{"formula": "AgCuZnSiSe4", "sg": "I-4", "case": "-0.5% biaxial strain in the (100) plane", "xc": "TASK", "calculated E_gap [eV]": 1.39}
{"formula": "InAl₄P₄Sb", "sg": "R3m, no. 160", "case": "ε = +3% along [112̄0], all other strain components zero", "xc": "GAM", "calculated E_gap [eV]": 0.48}
{"formula": "Y₂NiP", "sg": "Amm2, no. 38", "xc": "LDA", "calculated E_gap [eV]": 0.00}
{"formula": "TaZrN", "sg": "P4/nmm", "xc": "optPBE-vdW", "calculated E_gap [eV]": 0.00}
{"formula": "ZrSi2", "sg": "Cmcm", "case": "-3% uniaxial strain along [100]", "measured": "unstrained ZrSi2 (Cmcm): band gap 0 eV (metallic, no gap)", "xc": "LDA", "calculated E_gap [eV]": 0.00}
{"formula": "Cu₂Zn₄AlSi", "sg": "P6̄m2, no. 187", "xc": "HSE06", "calculated E_gap [eV]": 0.00}
{"formula": "La₅Ag", "sg": "P4/mmm, no. 123", "xc": "HSE06", "calculated E_gap [eV]": 0.00}
{"formula": "Na₆OSe₂", "sg": "P3̄m1, no. 164", "xc": "r2SCAN", "calculated E_gap [eV]": 2.10}
{"formula": "Mg₄SSe₃", "sg": "Pm3̄m, no. 221", "case": "-0.8% [110] uniaxial strain", "xc": "DSH", "calculated E_gap [eV]": 3.06}
{"formula": "TiPt₂S₃Se₃", "sg": "Cm, no. 8", "case": "-1.5% isotropic strain within the (001) plane", "xc": "rVV10", "calculated E_gap [eV]": 0.41}
{"formula": "RbCdTlCl₆", "sg": "P312, no. 149", "xc": "HSE06", "calculated E_gap [eV]": 3.73}
{"formula": "Zr₂Ta₅NbO₁₂", "sg": "P1, no. 1", "xc": "r2SCAN", "calculated E_gap [eV]": 1.23}
{"formula": "YSc2AlN4", "sg": "Pmmm", "xc": "r2SCAN", "calculated E_gap [eV]": 0.65}
{"formula": "K₄SeSO₆", "sg": "P3m1, no. 156", "case": "-2% isotropic strain within the (0001) plane", "xc": "HSE06", "calculated E_gap [eV]": 5.81}
{"formula": "chalcopyrite AgInTe₂", "measured": "band gap 0.96 eV", "xc": "PBEsol", "remark": "doubtful: the gap is so narrow that the bands may be crossed or inverted", "calculated E_gap [eV]": 0.08}
{"formula": "PbBiO2F", "sg": "P21/m", "case": "-0.75% uniaxial strain along [001]", "xc": "DD-r2SCANH", "calculated E_gap [eV]": 4.01}
{"formula": "MgZn4Te5", "sg": "I-4m2", "xc": "HSE06", "calculated E_gap [eV]": 2.35}
{"formula": "AlTe", "sg": "R3m, no. 160", "case": "at 8 gigapascals", "xc": "HSE06+D3(BJ)", "calculated E_gap [eV]": 0.69}
{"formula": "KTlGeCl₅Br", "sg": "Imm2, no. 44", "xc": "DD-RSH-CAM", "calculated E_gap [eV]": 3.98}
{"formula": "Lu₂B₃C", "sg": "Imm2, no. 44", "xc": "HSE06", "calculated E_gap [eV]": 0.00}
{"formula": "La₂Ag₄ZnIn₃", "sg": "Amm2, no. 38", "xc": "HSE12", "calculated E_gap [eV]": 0.00}
{"formula": "La₄Ag₂O", "sg": "I4/mmm, no. 139", "case": "at the lattice parameters of La₄Cu₂O", "xc": "HSE06", "calculated E_gap [eV]": 0.00}
{"formula": "ScSnSbTe₄", "sg": "R3m, no. 160", "case": "+1% [0001] uniaxial strain", "xc": "r2SCAN+rVV10", "calculated E_gap [eV]": 0.50}
{"formula": "Te2AsPSe", "sg": "C2/m", "xc": "SCAN+rVV10", "calculated E_gap [eV]": 0.36}